First-principles data

Q: What does GGA-PBE give for CSi$_3$ [Fmm2]?
A: The unit-cell edge length a is 3.400 angstrom, the unit cell dimension b is 8.892 angstrom, the unit-cell parameter c is 8.318 angstrom, the ρ is 2.543 g/cm³, the mean nearest-neighbour distance is 1.954 angstrom and the minimum nearest-neighbour distance is 1.949 angstrom.

Q: What does mBJ give for Al$_6$PAs$_5$ [P3m1]?
A: The computed largest spacing between adjacent energy levels near the Fermi level is 2.129 eV and the computed gap between the highest occupied and lowest unoccupied levels is 2.129 eV.

Task: estimate the vdW-DF-cx result for a 2D sheet of Hf$_2$ZrS$_4$Se$_2$ [C2/m] (2 layers).
Answer: electron affinity 5.16 eV

Task: estimate the HSE result for the ordered PbS$_{0.5}$Se$_{0.5}$(100) surface [Pmn2$_1$] (4.3 Å film).
Answer: computed bandgap energy 2.26 eV
Experimentally, bulk PbS0.5Se0.5 (alloy, Fm-3m) has a band gap of 0.33 eV (300 K).